Crystal, Symmetry, System, Functional, Computed minimum direct band gap [eV], measured
Sr₂ZnNAs, "P2₁/m, #11", -, HSE06, 1.534, -
RbVCl₆, "C2/m, #12", "(010)-oriented surface, 17.2-Å-thick slab", HSE06, 1.969, -
Rb₂CdF₄, "I4/mmm, #139", -, LDA+SOC, 4.490, -
SrMgZn2F8, Cmmm, "(010) surface, 7.0 Å film", HSEsol, 6.907, -
RbAgC₂, "P4/mmm, #123", "(110)-oriented surface, 12.6-Å-thick slab", HSE06, 3.649, -
TiSiO₄, "P2₁/c, #14", "(001)-oriented surface, 9.5-Å-thick slab", HSE06, 3.776, -
SrCa₄S₅, "C2/m, #12", -, HISS, 4.486, -
Sn2GeSi, I-42d, "(110) surface, 4.3 Å film, hydrogen-capped", MS1, 2.285, -
Ca₄N₂ClI, "R3̄m, #166", "(112̄0)-oriented surface, 7.4-Å-thick slab", HSE06, 2.006, -
Ba₃WO₆, "C2/m, #12", -, HSE06, 4.477, -
YSc2N3, Cmcm, -, HSE06, 1.528, -
MgCd₂Hg₂Te₅, "Imm2, #44", "(010)-oriented surface, 4.6-Å-thick slab", HSE06, 2.296, -
ZnSbI, "Cmcm, #63", "2D slab, 1 monolayer", HSE12+SOC, 1.626, -
YNbO₄, "P2/c, #13", "(010)-oriented surface, 16.2-Å-thick slab", HSE06, 4.764, "bulk YNbO4 (monoclinic fergusonite, C2/c): band gap = 4.56 eV (powder, 300 K, diffuse reflectance)"
CdHgTe₂, -, "(001)-oriented slab, thickness ≈ 12 Å, indices referred to the ordered cell", HSE12s, 1.503, -
SrPO3F, P21/c, "(001) surface, 10.3 Å film", HSEsol, 6.617, -
KLi₂AcBi₂, "P3̄m1, #164", "(112̄0)-oriented surface, 7.3-Å-thick slab", HSEsol, 0.978, -
K₂HgGeSe₄, "I4̄2m, #121", -, HSE06, 2.605, -
tetragonal BiOBr, "P4/nmm, #129", -, HSE06+D3, 3.513, "smallest direct gap = 3.0 eV (293 K, optical absorption)"
Pb₃SnS₂Se₂, "P4/mmm, #123", "(110)-oriented surface, 14.9-Å-thick slab", HSE06, 0.734, -
ScTaS₄, "P2/m, #10", "2D slab, 3 layers thick", sX-LDA, 0.335, -
MgCdTe₂, "Pmn2₁, #31", -, optB88-vdW, 1.353, -
HgZn₄S₃Te₂, "R3m, #160", "(112̄0)-oriented surface, 8.1-Å-thick slab", HSE12, 2.628, -
ScGeBiTe₄, "R3m, #160", -, r2SCAN+rVV10, 0.825, -
Ga3AlBAs5, Imm2, "(100) surface, 7.7 Å film", sX-LDA, 1.115, -
TlAsSe₃, "P2₁, #4", -, LDA, 0.796, -
La₂TaN₃O, "Immm, #71", "(100)-oriented surface, 7.9-Å-thick slab", HSE06, 1.949, -
RbSrCl₃, "Pnma, #62", -, rev-vdW-DF2, 5.144, -
Mg₂GeSiO₆, "P2₁/c, #14", "(010)-oriented surface, 7.6-Å-thick slab", HSE06, 4.539, -
CdZn₄Se₄Te, "Imm2, #44", "(010)-oriented surface, 8.2-Å-thick slab", PBEsol, 1.112, -
PtS₂Cl₂, "C2/m, #12", "2D slab, 2 layers thick", HISS, 1.796, -
MgSnZn₂O₄, "Cm, #8", -, HSE12, 2.917, -